Crystal & Space group & Case & Functional & Remark & Result & experimental value \\
\hline
Fe$_{6}$GaGe & P$\bar{6}$m2 & - & DFT (r2SCAN) & - & lattice parameter a 5.171 Å; unit-cell parameter c 4.224 Å; ρ 8.105 g/cm3; mean nearest-neighbor separation 2.508 Å & - \\
WAgCoCu & F$\bar{4}$3m & - & DFT (PBEsol) & doubtful: the cell is unstable against strain in DFT & C$_{11}$ 196.6 GPa; C$_{12}$ 223.6 GPa; C$_{44}$ 60.22 GPa & - \\
cubic SrTiO$_{3}$ & Pm$\bar{3}$m & +3% shear deformation between [001] and [110] & SOGGA11-X & - & calculated direct gap E$_{g}$,dir 5.722 eV; median energy of optical excitations 10.73 eV & unstrained SrTiO3 (cubic perovskite, Pm-3m): smallest direct gap 3.77 eV (single crystal, 300 K, spectroscopic ellipsometry) \\
W$_{2}$Re$_{2}$S$_{7}$Te & Pm & - & rev-vdW-DF2 & - & calculated band-gap energy 0.00 eV & - \\
HfTaSnS$_{6}$ & Cm & - & r²SCAN+rVV10 & - & near-Fermi-level density of states (DOS, window half-width ≈ 0.2 eV) 0.233 states/eV per atom & - \\
Cd$_{3}$S$_{2}$Te & Immm & - & DFT (PBEsol) & - & formation energy from the elements -0.40 eV/atom & - \\
Ta$_{2}$PdSb$_{3}$ & P$\bar{4}$m2 & - & BLYP & - & formation energy from the elements 0.08 eV/atom & - \\
CaInAlSe$_{4}$ & I$\bar{4}$ & - & B3PW91 & - & calculated direct gap E$_{g}$,dir 3.692 eV & - \\
Y$_{4}$HfRh$_{5}$ & P4/mmm & - & DFT (PBEsol) & - & near-Fermi-level density of states (DOS, window half-width ≈ 0.2 eV) 0.493 states/eV per atom & - \\
Cd$_{3}$In & Pm$\bar{3}$m & (001)-plane biaxial strain: +2.4%, cell clamped out of plane & DFT (r2SCAN) & - & mean nearest-neighbor separation 3.215 Å; smallest first-neighbour distance of cadmium 3.215 Å; longest Cd bond length in the first coordination shell 3.253 Å & - \\
Al1 Bi1 Hf1 Pt2 Zr1 & I$\bar{4}$, no. 82 & uniaxial [001] strain of +2% & PET-OMAD-S+D3(BJ) (machine-learned potential) & - & V/N 20.4 Å³/atom & - \\
CdMgZn3O5 & P1 & +1.2% uniaxial strain along [010] & PET-OMAD-S (machine-learned potential) & - & energy difference ΔE with respect to the unstrained lattice 0.502 meV per atom; axial stress under uniaxial loading (tensile positive) 1.126 GPa & - \\
AlNbCN & C2/m & - & DFT (r2SCAN) & - & ρ 5.981 g/cm3; mean nearest-neighbor separation 2.113 Å; lattice parameter a 10.17 Å; lattice parameter b 3.028 Å; unit-cell parameter c 5.326 Å; conventional unit-cell parameter β 98.82 degrees & - \\
TaWS2Se2 & P-3m1 & - & HSE06+D3(BJ) & - & V/N 18.6 Å³/atom & - \\
NaLiV$_{2}$S$_{4}$ & P$\bar{3}$m1 & in the unit cell of NaLiTa$_{2}$S$_{4}$ & DFT (PBEsol) & - & C$_{33}$ 113.6 GPa; C$_{44}$ 34.90 GPa; Poisson's ratio (Voigt–Reuss–Hill average) 0.191; polycrystalline longitudinal elastic wave velocity v$_{l}$ 5.992 km/s; polycrystalline shear wave velocity 3.702 km/s; Debye temperature derived from elastic moduli 478.8 K & - \\
NiAs-type BaO & - & (11$\bar{2}$0) plane strained biaxially by -0.8% & DFT (LDA) & - & calculated band-gap energy 2.40 eV & unstrained BaO (Fm-3m): band gap 4.2 eV (single crystal) \\
AlSeF & P-1 & on the lattice of AlTeF & optPBE-vdW & - & bulk modulus 6 GPa & - \\
Ba$_{2}$TiSnO$_{6}$ & Fm$\bar{3}$m & - & r²SCAN+rVV10 & - & V/N 13.3 Å³/atom & - \\
Pb$_{2}$Sn$_{6}$Se$_{7}$S & Cm & (010) plane strained biaxially by +1% & r²SCAN+rVV10 & - & lattice parameter a 12.81 Å; lattice parameter b 8.419 Å; unit-cell parameter c 8.710 Å; ρ 6.496 g/cm3; mean nearest-neighbor separation 2.725 Å; smallest first-neighbour distance of selenium 2.686 Å & - \\
HgGeTe & Pmn2$_{1}$ & in the unit cell of HgGeSe & DFT (PBEsol) & - & mean nearest-neighbor separation 2.797 Å; Te-site bond length averaged over the 3 nearest neighbours 2.785 Å & - \\
AgCo$_{8}$ & I4/mmm & - & PET-OMat-S (machine-learned potential) & - & C$_{44}$ 112.6 GPa; Poisson's ratio (Voigt–Reuss–Hill average) 0.293; polycrystalline longitudinal elastic wave velocity v$_{l}$ 5.401 km/s; polycrystalline shear wave velocity 2.921 km/s; Debye temperature derived from elastic moduli 428.2 K & - \\
TiRh$_{7}$ & Fm$\bar{3}$m & (110) plane strained biaxially by -2% & DFT (PBEsol) & doubtful: the k-mesh, or the interpolation on it, may be too coarse & near-Fermi-level density of states (DOS, window half-width ≈ 0.2 eV) 0.832 states/eV per atom & - \\
Cu$_{9}$In$_{2}$Ge & P4/mmm & (110) plane strained biaxially by +2% & BEEF-vdW & - & V/N 14.6 Å³/atom & - \\
CsHTe & P2$_{1}$/m & - & DFT (PBEsol) & - & low-frequency dielectric constant 6.2 & - \\